* ordered Ge0.2Si0.8C (space group R3m): MACE-MPA-0 (machine-learned potential) (remark: doubtful: it includes the strain energy of another functional's geometry) formation energy 0.4 eV per atom
* WMoS3Se, sheet, +1.6% uniaxial strain in its plane, at right angles to a shortest lattice vector, other dimensions held: r2SCAN meta-GGA hole mass (harmonic mean over directions) 2.217 m_e, energy relative to the unstrained cell 3.060 meV/atom, uniaxial stress, positive in tension 2.126 N/m
* SnGeSe2 (space group R-3m), -1.2% biaxial strain in the (0001) plane: DFT-LDA energy relative to the unstrained cell 2.172 meV/atom, mean in-plane stress, positive in tension -1.262 GPa
* BiK2NbO6 (space group Fm-3m), 2 GPa: r2SCAN meta-GGA volume 13 Å³ per atom
* ordered W0.5Mo0.5Ru3 (space group P-6m2): DFT (PBEsol) bulk modulus 334 GPa
* Cu2Sb2Sr (space group P4/nmm), (001) biaxial strain, ε_∥ = +1%, ε_⊥ = 0: revTPSS density of states within about 0.2 eV of the Fermi level 0.314 states/eV per atom
* As3In4N (space group R3m), +1.2% equibiaxial strain in (10-10): PET-OMAD-S (machine-learned potential) volume 25 Å³ per atom
* As2BaCoFe (space group I-4m2), -1% equibiaxial strain in (001): DFT (PBE) strain normal to the (001) plane 1.046 %
* GeIr3LaSi (space group P6/mmm), -4.5% equibiaxial strain in (0001): LAK density of states within about 0.4 eV of the Fermi level 0.320 states/eV per atom
* PtSi (space group P213): PET-OMat-S (machine-learned potential) volume 15 Å³ per atom [experiment: PtSi (Pnma): volume = 14.79 Å³/atom (diffraction)]
* ordered In0.25Ga0.75Se0.5S0.5 (space group P3m1): PBE+D3(BJ) lattice constant a 3.755 Å, lattice constant c 15.90 Å, density 4.669 g/cm³, mean distance to the nearest neighbour 2.461 Å, shortest distance from Ga to its first shell of neighbours 2.396 Å, longest distance from Ga to its first shell of neighbours 2.616 Å
* RhCu2 (space group I4/mmm): DFT-LDA (remark: doubtful) largest spin moment on one atom 0.000 μB
* B2 GaNi (space group Pm-3m): DFT (PBEsol) density of states within about 0.2 eV of the Fermi level 0.428 states/eV per atom, mean Fermi velocity 7.319 10⁵ m/s
* ordered Hf0.25Zr0.75Se2 (space group Pmm2): HSE06@PBE calculated smallest direct gap 1.379 eV
* GeO6Pb2 (space group C222): HSE06@PBE calculated smallest direct gap 2.225 eV
* ordered Mg0.2Zn0.8O (space group I-4m2), -4.5% equibiaxial strain in (100): r2SCAN meta-GGA calculated smallest direct gap 1.460 eV [experiment: Mg0.2Zn0.8O (alloy, Fm-3m): smallest direct gap = 4.73 eV (film, abstract says band gap)]
* S3SeWZr (space group P3m1): PBE+D3(BJ) volume 20 Å³ per atom
* ordered Si0.5Ge0.5 (space group Pmma), 1.5 GPa: Tersoff (force field) lowest optical phonon at the zone centre (negative if imaginary) 180.3 cm⁻¹
* GdCuSn (space group P63mc): DFT (PBEsol) largest spin moment on one atom 7.169 μB [experiment: ordered moment = 6 μB (polycrystal, for Gd, 4 K, neutron powder diffraction)]
* HfPtS4 (space group P2/m), +1.5% equibiaxial strain in (100): SevenNet-0+D3(BJ) (machine-learned potential) energy relative to the unstrained cell 3.226 meV/atom, mean in-plane stress, positive in tension 1.821 GPa
* Cd2HgS3 (space group Imm2), -1.5% equibiaxial strain in (001): DFT (PBEsol) energy relative to the unstrained cell 1.674 meV/atom, mean in-plane stress, positive in tension -0.723 GPa
* FeNiPt (space group Imm2): DFT (PBE) lattice constant a 2.680 Å, lattice constant b 3.620 Å, lattice constant c 8.043 Å, density 13.18 g/cm³, mean distance to the nearest neighbour 2.597 Å
* PdGeO2 (space group R-3m), +2.4% biaxial strain in the (0001) plane: MACE-MPA-0 (machine-learned potential) volume 13 Å³ per atom
* GeMgO3 (space group R32), +0.8% equibiaxial strain in (11-20): MACE-MPA-0 (machine-learned potential) volume 10 Å³ per atom [experiment: unstrained GeMgO3 (C2/c): volume = 10.88 Å³/atom (293 K, diffraction)]
* Ti2GaSeS2 (space group C2): DFT (PBEsol) mean distance from the Ga site to its 6 nearest neighbours 2.583 Å
* C2NbSi (space group P3m1): PET-MAD-S 1.6 (machine-learned potential) formation energy -0.1 eV per atom
* cubic CTi, +2% equibiaxial strain in (111): DFT (PBEsol) lowest optical phonon at the zone centre (negative if imaginary) 489.4 cm⁻¹
* Br2Cd, isolated sheet: DFT (PBEsol) formation energy -1.0 eV per atom
* ordered HfPtSe1.5S2.5, isolated sheet, isotropic in-plane strain of +3%: DFT (PBEsol) (remark: doubtful) energy relative to the unstrained cell 15.26 meV/atom
* SnTe4Zr, isolated sheet, uniaxially strained by +2.4% along a shortest lattice vector, transverse dimensions unchanged: DFT-LDA work function 5.5 eV
* CdZnTe2 (space group P-4m2): DFT (PBEsol) hole mass (harmonic mean over directions) 0.157 m_e
* AlBi2FeO6 (space group R3): DFT (PBEsol) (remark: doubtful) hole mass (harmonic mean over directions) 4.553 m_e